Calculated properties

- Hf₂TiS₅Se (Cm), uniaxial [100] strain of +3%: RS-DDH computed smallest direct gap 1.124 eV
- Pb₄SnSTe₄ (R3̄m), -1% isotropic strain within the (101̄0) plane: GW (G0W0 from r2SCAN) computed smallest direct gap 0.620 eV
- ordered Ge₀.₆₂₅Si₀.₃₇₅ (Pm), (001)-plane biaxial strain: +3.6%, cell clamped out of plane: r²SCAN computed smallest direct gap 0.309 eV
- zircon-type lutetium orthovanadate: OFR2 computed smallest direct gap 3.101 eV; vs experiment: band gap = 3.87 eV (luminescence excitation spectra)